Calculated properties

Rb3Ag2AuCl6 (C2/m, No. 12), in the K3Ag2AuCl6 lattice by RS-DDH → calculated smallest valence-to-conduction band gap at the same k-point 7.140 eV
LiNbOsPb (F-43m) by M11 → calculated smallest valence-to-conduction band gap at the same k-point 5.937 eV
rhombohedral Al4C3 (R-3m), +1.5% biaxial strain in the (11-20) plane by r²SCAN → calculated smallest valence-to-conduction band gap at the same k-point 2.302 eV
Zn3MoO6 (R3, No. 146), biaxial ε∥ = +2%, (0001) plane by RS-DDH → calculated smallest valence-to-conduction band gap at the same k-point 3.846 eV
tetragonal perovskite lead titanate, under uniaxial strain of +2% in the [100] direction by GW (G0W0@PBEsol) → calculated smallest valence-to-conduction band gap at the same k-point 3.780 eV
normal spinel magnesium aluminate, under uniaxial strain of +1.6% in the [110] direction by HSE12s → calculated smallest valence-to-conduction band gap at the same k-point 7.459 eV
KCuO (I4/mmm, No. 139) by HSE06 → calculated smallest valence-to-conduction band gap at the same k-point 2.864 eV
ordered InSBr0.5I0.5 (Cm, No. 8) by RS-DDH → calculated smallest valence-to-conduction band gap at the same k-point 3.188 eV
BiAlS3 (P21/m) by HSE06 → calculated smallest valence-to-conduction band gap at the same k-point 2.173 eV, directional harmonic mean hole mass ⟨1/mh*⟩⁻¹ 0.481 m_e
zinc molybdate (P2/c, No. 13) by DD-RSH-CAM → calculated smallest valence-to-conduction band gap at the same k-point 4.754 eV [experimental value: optical gap 3.17 eV (at an unstated temperature, by optical absorption, on a powder of microcrystals)]
Ti2Ge5C7 (R3m, No. 160) by r²SCAN0 → calculated smallest valence-to-conduction band gap at the same k-point 3.065 eV
LiSnNO (R3m, No. 160), in the LiGeNO lattice by rSCAN → calculated smallest valence-to-conduction band gap at the same k-point 1.976 eV